Simulation summary

Calculations on Sr2Au3Bi in P21/m with r²SCAN, for the best-conducting or the mean polarisation (remark: above a zero of ε1 at 0.81 eV that is too damped to count) yield a first plasmon energy E_p (best-conducting or mean polarisation) of 10.81 eV.

With r²SCAN, we obtain for PdIrO4 in P2/m a mean atomic volume of 11 Å^3/atom.

Calculations on Pt2Se3 in R-3m (temperature: 300, grain: 50) with Boltzmann equation in PET-MAD, on a structure that the potential relaxed and DFT didn't yield a phonon ⟨Γ/ω⟩ at 300 K (MLIP, BTE) of 0.52 %, a κ_C/(κ_P + κ_C) at 300 K (phonon BTE, ML potential) of 0.95 %, a fraction of the scattering of heat-carrying phonons arising from four-phonon (4ph) processes at 300 K in a Boltzmann transport calculation with a machine learning interatomic potential (MLIP) of 5.1 % and a Λ_50 at 300 K (phonon BTE, MLIP) of 77.6 nm.

With r²SCAN with independent particles and HSE06's gap, where absorption reaches 1 per μm, we obtain for CdBeS2 in Pna21 (gap: HSE06, wavelength: 589, thickness: 500) a photon energy at α = 1 × 10⁴ cm⁻¹ of 3.67 eV.

With r²SCAN, we obtain for the (001) surface plane of Ti2ZnAl in P4/mmm a surface formation energy of 2.2 J m-2.

Calculations on scheelite SrWO4 in I41/a (gap: G0W0) with r²SCAN with the gap of G0W0@r²SCAN, with independent particles yield a maximum principal long-wavelength index of refraction of 1.84 and a Wemple–DiDomenico oscillator energy of 11.5 eV.

With DD-RSH-CAM with spin-orbit coupling, we obtain for AgMg2AlTe4 in I-4 a theoretical E_g of 2.7 eV.

With HSE, we obtain for Li2GeO3 (lithium metagermanate) in C2/c a theoretical E_g^dir of 6.74 eV, a volumetric mass density of 4.45 g/cm³ and a decomposition energy (negative if stable) of 14 meV/atom. In the lab, Li2GeO3 (Cmc21) shows an optical gap of 6.0 eV and a density of 3.5 g/cm³ (single crystal, 293 K, ultrasonic velocity).

With r²SCANh, we obtain for Ti2Si2O7 in C2/m a theoretical E_g of 2.4 eV.

Calculations on SrPtIn2 in Cmcm with r²SCAN yield a formation energy of -0.8 eV per atom.

Calculations on AgZnInSe3 in C2221 with r²SCAN+rVV10 yield a volumetric mass density of 5.63 g/cm³, a decomposition energy (negative if stable) of 15 meV/atom and a cohesive energy E_c of 3.18 eV per atom.

With a fit to the RPA's screening (on r²SCAN's bands), we obtain for CsKSe3 in Cmc2_1 an inverse screening length μ of 1.14 Å⁻¹.

With r²SCAN, we obtain for YAuZn4 in P-6m2 a theoretical E_g of 0.0 eV.

With Boltzmann transport at a constant relaxation time (r²SCAN's bands fitted to HSE06's, with spin-orbit coupling), we obtain for ZnGeAsP in I2_12_12_1 (temperature: 600, bands: hse06, doping: 19) a Seebeck coefficient at 600 K and an electron concentration of 10¹⁹ cm⁻³ in the constant relaxation time approximation of -394 μV/K, an electron conductivity effective mass at 600 K and a carrier concentration of 10¹⁹ cm⁻³ of 0.27 m_0, an n-type complexity factor N_v*K* at 600 K and n = 10¹⁹ cm⁻³ of 8.0, a maximum n-type power factor at 600 K (τ = 10 fs) of 64.1 μW/(cm K²), a (S²σ)_max for electron doping along the highest-PF axis (CRTA, τ = 10 fs, T = 600 K) of 67.5 μW/(cm K²) and a best-to-worst-axis S²σ ratio at 600 K, at the electron concentration that maximises the best-axis S²σ of 1.1.

Calculations on Mg5CdO6 in C2/m with r²SCAN yield a volumetric mass density of 4.56 g/cm³, a decomposition energy (negative if stable) of 55 meV/atom and a cohesive energy E_c of 4.85 eV per atom.

Calculations on ordered Mg0.2Hg0.8Te in I-4 (temperature: 300, grain: 20) with HSE yield a phonon thermal conductivity in the direction of highest conductivity at 300 K from HSE06 Boltzmann transport calculations of 1.10 W m⁻¹ K⁻¹, a mean lattice contribution to the thermal conductivity at 300 K with all elements monoisotopic (Boltzmann equation, HSE06) of 1.10 W m⁻¹ K⁻¹, a four-phonon scattering rate normalized to the total rate for heat-carrying phonons at 300 K (BTE at the HSE06 level) of 29.5 %, a phonon mean free path at 50% cumulative lattice thermal conductivity at 300 K (BTE, HSE06) of 198.1 nm, a lattice thermal conductivity κ_a at 300 K (Boltzmann transport, HSE06 hybrid functional) of 1.10 W m⁻¹ K⁻¹ and a κ_ph,b (300 K, HSE06 BTE) of 1.10 W m⁻¹ K⁻¹.

Calculations on α-Tl2Te2O5 with r²SCAN yield a high-frequency dielectric constant ε_∞ (r2SCAN) of 5.20.

With r²SCAN, we obtain for VO2(B) in C2/m (remark: without scattering by electrons or spins) a κ_L along a at 300 K (BTE, r2SCAN) of 7.65 W m⁻¹ K⁻¹, a phonon thermal conductivity along b at 300 K from r²SCAN Boltzmann transport calculations of 9.90 W m⁻¹ K⁻¹, a c-axis κ_lat at 300 K from first-principles Boltzmann transport (r²SCAN) of 7.34 W m⁻¹ K⁻¹, a lattice contribution to the thermal conductivity at 300 K (directional average, single isotope per element, r2SCAN + BTE) of 8.32 W m⁻¹ K⁻¹ and a lattice thermal conductivity along the most conductive direction at 300 K (BTE, r2SCAN) of 9.90 W m⁻¹ K⁻¹. In experiments on VO2 (P21/c), the thermal conductivity is 3.5 W/(m K) (polycrystal, 99% dense, 295 K, laser flash).

With r²SCAN, we obtain for Cu2ZnSiTe2S2 in Fmm2 a mean atomic volume of 22 Å^3/atom.

Calculations on the (401) surface of Ti6In2O in C2/m with r²SCAN yield a work function of 4.0 eV.

With r²SCAN, we obtain for Nd3Co13B2 in P6/mmm a mean atomic volume of 13 Å^3/atom. In the lab, Nd3Co13B2 (P6/mmm) shows a volume of 13.35 Å³/atom (diffraction).

With r²SCAN, we obtain for YZrN2 in R-3m a mean atomic volume of 13 Å^3/atom.

With r²SCAN, we obtain for Zr2AlGe in P21/m a formation energy of -0.8 eV per atom.

Calculations on MgAl2GeN4 in I-42m with PBEsol, with HSE06's band energies yield an n-type weighted mobility μ_n(m_d*/m_0)^(3/2) of 260 cm²/(V s) and an electron mobility μ_e in the [001] direction of 340 cm²/(V s).

Calculations on the (011) surface plane of Sc6CAs2 in P2_1/c with r²SCAN yield a work function of 3.5 eV.

Calculations on CdGa4Sb4Se in R3m with HSE06+D3 yield a formation energy of -0.3 eV per atom.

With r²SCAN+rVV10, we obtain for ordered ZnTe0.5S0.5 in R3m a lattice thermal conductivity along the most conductive direction at 300 K (BTE, r2SCAN) of 10.84 W m⁻¹ K⁻¹.

With phonons at Γ and the response to a field (r²SCAN+rVV10), we obtain for HfSe2 in P-3m1 an ε_static as supplied to AMSET of 31.3 and an effective polar optical phonon energy ħω_po of 26 meV.

With HSE, we obtain for SrInON in Pca21 a theoretical E_g of 1.8 eV.

Calculations on ScAl2Ge in I4/mmm with r²SCAN yield a product λ⟨ω²⟩ of EPC constant and mean square phonon frequency of 173 meV² and an α²F-weighted log-average phonon energy from r2SCAN, including any correction for SOC of 17.9 meV.

Calculations on Ag5Al3 in Amm2 with r²SCAN yield a volumetric mass density of 7.83 g/cm³, a decomposition energy (negative if stable) of 16 meV/atom, a cohesive energy E_c of 3.18 eV per atom and a total DOS at the Fermi energy of 0.23 per eV per atom.

Calculations on beta-NaFeO2-type magnesium silicon nitride with Boltzmann equation in r²SCAN+rVV10 yield a Wigner coherence term as a fraction of the total lattice thermal conductivity at 300 K (r2SCAN, Boltzmann transport) of 0.52 %, a κ_L anisotropy (max/min) at 300 K from the r²SCAN phonon BTE of 1.15, a lattice thermal conductivity along the least conductive direction at 300 K (BTE, r2SCAN) of 54.50 W m⁻¹ K⁻¹, a mean relative phonon linewidth at 300 K (BTE, r2SCAN) of 0.40 % and an average lattice thermal conductivity at 300 K from the Boltzmann transport equation with r2SCAN of 59.58 W m⁻¹ K⁻¹. In experiments on it, the thermal conductivity is 23 W/(m K) (polycrystal, 300 K).